Calculated properties

Within r2SCAN+rVV10, InB2N3 (space group No. 12) (remark: doubtful: the cells may differ in a second way, such as a distortion that only some of them made, so their differences needn't come from the stated change) is found to have a heat of formation of -0.57 eV per atom.
aluminum tantalate (AlTaO4) (space group No. 12) (uniaxial strain ε = -2.25% along [010]) was studied in PET-MAD-S 1.6 (machine-learned potential), where its strain-induced change in total energy equals 5.691 meV per atom and its uniaxial stress σ (positive in tension) equals -6.936 GPa.
Within GGA-PBE, GeSi2N4 (space group P21/m) (-2% biaxial strain in the (001) plane) is found to have a largest Ge–ligand distance in the first coordination shell of 1.852 Å and a strain along the (001) plane normal of 1.449 %.
Ti2Sn3S5Se5 (space group No. 156) (+1.5% (0001) biaxial strain) was studied in PBE+D3(BJ), where its strain along the (0001) plane normal equals -1.143 %.
Within LDA, a sheet of GeBiInTe4 (+0.5% biaxial strain in its plane) (remark: doubtful) is found to have an ionization potential of 5.22 eV.
HfPdGe2Si2 (space group C2) (at 5 GPa) was studied in LDA, where its mean atomic volume equals 15.1 Å³ per atom.
TaTi3C4 (space group No. 215) was studied in GFN1-xTB (tight binding), where its K0 equals 186 GPa.
α-alumina (space group No. 167) was studied in GGA-PBE, where its mean atomic volume equals 8.8 Å³ per atom. As measured, Al2O3 (R-3c) has a volume of 8.53 Å³/atom (diffraction).
CdCoO2 (space group P-4m2) (-1% uniaxial strain along [110]) was studied in GGA-PBE, where its largest on-site spin moment equals 2.518 μ_B.
Within SCAN, VNbO4 (space group No. 7) is found to have a net magnetic moment μ of 0.33 Bohr magnetons per atom.
molybdenum phosphide (MoP) (space group No. 62) was studied in r²SCAN (remark: doubtful: it includes the strain energy of another functional's geometry), where its heat of formation equals -0.59 eV per atom.
Within optB86b-vdW, HfSi3O8 (space group No. 81) (remark: doubtful: it includes the strain energy of another functional's geometry) is found to have a heat of formation of -3.00 eV per atom.
Within LDA, TiHfS3Se (space group No. 156) (remark: doubtful) is found to have a D(E) averaged from about 0.2 eV below to about 0.2 eV above EF of 0.101 states/eV per atom.
CuPd2AuSn2 (space group P-3m1) (at 10 GPa) was studied in r²SCAN, where its change in cell volume equals -6.368 %.
NbWCN (space group No. 25) (sheared by +2.25% between the [010] and [001] axes) was studied in GGA-PBE, where its D(E) averaged from about 0.2 eV below to about 0.2 eV above EF equals 0.116 states/eV per atom, its strain-induced change in total energy equals 3.640 meV per atom and its τ equals 4.697 GPa.
A sheet of Sc2SeTe2 (+2.4% uniaxial strain in its plane, at right angles to a shortest lattice vector, other dimensions held) was studied in GGA-PBEsol, where its orientationally averaged effective hole mass (harmonic average) equals 0.174 m_0, its strain-induced change in total energy equals 3.478 meV per atom and its σ2D (uniaxial, tensile positive) equals 1.716 N/m.
Within HSE, ordered GaP0.5As0.5 (space group No. 156) is found to have a computed minimum direct band gap of 1.349 eV. As measured, GaP0.5As0.5 (alloy, F-43m) has a smallest direct gap of 2.04 eV (polycrystal, 1e+17 carriers per cm³, 300 K, electroreflectance).
CuAsPCl (space group P3m1) was studied in LDA (remark: doubtful: the gap is so narrow that the bands may be inverted), where its electron effective mass m* equals 0.20 m_0.
Within PBE+D3(BJ), TiReS3Te (space group No. 156) is found to have a mean atomic volume of 19.7 Å³ per atom.
Within GGA-PBE, ordered Sn0.5Si0.5O2 (space group No. 22) (-3% (001) biaxial strain) is found to have a lattice parameter a of 5.024 Å, a unit-cell parameter b of 9.862 Å, a lattice parameter c of 16.88 Å, a density ρ of 3.348 g/cm^3, an avg. NN distance rNN of 1.731 Å and a shortest O nearest-neighbour distance of 1.618 Å.
TaSbO5 (space group No. 65) was studied in r2SCAN+rVV10, where its electron effective mass m* equals 0.39 m_0.
Within GGA-PBE, In5Sb4Bi (space group No. 119) is found to have a frequency of the lowest Γ-point optical mode (negative values denote imaginary frequencies) of 26.06 1/cm.
LaCo2Si (space group No. 166) (keeping the LaPt2Si lattice) was studied in optB86b-vdW, where its net magnetic moment μ equals 0.01 Bohr magnetons per atom.
Within GGA-PBE, orthorhombic perovskite rubidium niobate is found to have a mean atomic volume of 14.6 Å³ per atom. Experimentally, RbNbO3 (Amm2) has a volume of 13.63 Å³/atom (300 K, diffraction).